Calculated properties

formula & symmetry & case & measured & theory & remark & result \\
\hline
Ba$_2$LaTaO$_6$ & R$\bar{3}$ & - & - & GW (G₀W₀@PBE) & - & calculated smallest direct gap 5.180 eV \\
C$_6$Al$_2$Cl$_{10}$N$_2$S$_4$ & P$\bar{1}$ & - & - & rVV10 & - & calculated smallest direct gap 0.755 eV \\
PbMgAsO$_4$F & C2/c & - & - & HSE06 & - & calculated smallest direct gap 4.928 eV; hole mass (harmonic mean over directions) 1.866 m_e \\
copper(I) dicyanamide & Cmcm & +2.4% shear strain between [001] and [100] & - & HSE06+D3(BJ) & - & calculated smallest direct gap 3.605 eV; median energy of the optical transitions 6.981 eV \\
Ga3Al2As5 & I-4m2 & +2% biaxial strain in the (001) plane, other dimensions held & Al0.40Ga0.60As (alloy, F-43m): band gap 1.92 eV (film, 296 K, band-edge photoluminescence peak energy, composition by AES) & HSE06 & doubtful: the k-mesh, or the interpolation on it, may be too coarse & calculated smallest direct gap 1.462 eV \\
Ge2N2O & Cmc21 & - & - & PBEsol+D3(BJ) & - & calculated smallest direct gap 2.985 eV \\
4H-tin(IV) sulfide & - & -1% uniaxial strain along [11-20] & unstrained SnS2 (P-3m1): smallest direct gap 2.88 eV (optical measurement) & HSE06+D3 & - & calculated smallest direct gap 2.542 eV; median energy of the optical transitions 6.789 eV; energy relative to the unstrained cell 0.954 meV/atom; uniaxial stress, positive in tension -1.263 GPa \\
Zn$_3$STe$_2$ & P3m1 & -0.5% uniaxial strain along [1-100] & - & HSEsol & - & calculated smallest direct gap 1.075 eV \\